Calculated properties

Formula	Symmetry	Case	lab value	Functional	Remark	Result
AgHg2AlSe3S	Cm	-	-	HSE06	-	calculated minimum direct band gap 1.097 eV; harmonic mean of the directional hole effective masses 0.339 m0
Mg2ZrO4	C2/m	-	-	MACE-MPA-0 (machine-learned potential)	-	bulk modulus B 131 GPa
Na2BrCl	P4/nmm	4/4 superlattice	-	PET-OMAD-S+D3(BJ) (machine-learned potential)	-	volume per atom 22.8 Å³ per atom
LiSrZrAu	F-43m	-	-	GGA-PBEsol	doubtful: the cell is unstable against strain in DFT	single-crystal elastic constant C11 86.08 GPa; single-crystal elastic constant C12 43.55 GPa; single-crystal elastic constant C44 -38.75 GPa
ZrAuCd4	P6/mmm	on the lattice of ZrAuZn4	-	PET-OMAD-S (machine-learned potential)	without LO-TO splitting	highest-frequency Γ mode without LO–TO splitting 304 cm⁻¹
H4SnP2F2	C2/m	(001)-plane biaxial strain: -3%, cell clamped out of plane	-	r2SCAN+D3(BJ)	without LO-TO splitting	highest-frequency Γ mode without LO–TO splitting 2506 cm⁻¹
stannite Cu2ZnSiTe4	-	-	-	PET-OMAD-S (machine-learned potential)	-	volume per atom 26.2 Å³ per atom
Ca3SiF2	Cmcm	-	-	HSE06	-	enthalpy of formation -2.20 eV per atom
Sr2Cu3Ge	R-3m	-	-	MACE-MPA-0 (machine-learned potential)	-	shear modulus (VRH average) 18.59 GPa; VRH-averaged elastic modulus E 48.94 GPa; single-crystal elastic constant C11 81.46 GPa; single-crystal elastic constant C12 28.40 GPa; single-crystal elastic constant C13 33.23 GPa; single-crystal elastic constant C33 53.38 GPa
Al4GaNAs4	I-4	-	-	PET-OMAD-S (machine-learned potential)	-	shear modulus (VRH average) 45.75 GPa; VRH-averaged elastic modulus E 116.1 GPa; single-crystal elastic constant C11 133.9 GPa; single-crystal elastic constant C12 52.37 GPa; single-crystal elastic constant C13 64.33 GPa; single-crystal elastic constant C33 123.8 GPa
NaLa2TaS6	R3	-	-	r²SCAN	-	enthalpy of formation -1.84 eV per atom
Ba2TcH7	Cm	+6.75% shear strain between [001] and [010]	-	vdW-DF3-opt2	-	strain energy E_s 1.611 meV/atom; shear component of the stress tensor 0.539 GPa
CsK2Br3	Immm	-	-	HSE06	-	calculated VBM–CBM gap 5.44 eV
TiRhAu	C2/c	-	-	HISS	-	bulk modulus B 207 GPa
Ta2Si3C4Ge	R3m	at a pressure of 6 GPa	-	r²SCAN	-	volume per atom 13.1 Å³ per atom
Ag2CdGeS4	I-42m	[100] axis strained by +2%, remaining dimensions unchanged	-	GGA-PBEsol	-	strain energy E_s 2.185 meV/atom; uniaxial tensile stress (negative in compression) 1.556 GPa
Co3Si2	R-3m	-	-	MACE-MPA-0 (machine-learned potential)	-	enthalpy of formation -0.37 eV per atom
FeIr2Rh2	Cm	-	-	r²SCAN	not the ground state	volume per atom 13.7 Å³ per atom
CuInTe2	I-42d	-	volume 29.33 Å³/atom (diffraction)	r²SCAN	-	volume per atom 30.3 Å³ per atom
AuBS2	I-42d	-	-	LDA	-	m_e* 0.24 m0
Pb2AlTaO6	Pmm2	-	-	B3LYP	-	calculated minimum direct band gap 2.922 eV
Ga5P4Sb	Cm	-	-	HSEsol	-	volume per atom 21.3 Å³ per atom
MgHf2In	Fm-3m	-	-	GGA-PBEsol	-	frequency of the lowest Γ-point optical mode (negative values denote imaginary frequencies) 100.0 cm⁻¹
WCo3Al2	P4/mmm	biaxially strained by +0.75% in the (001) plane	-	AM05	-	volume per atom 11.7 Å³ per atom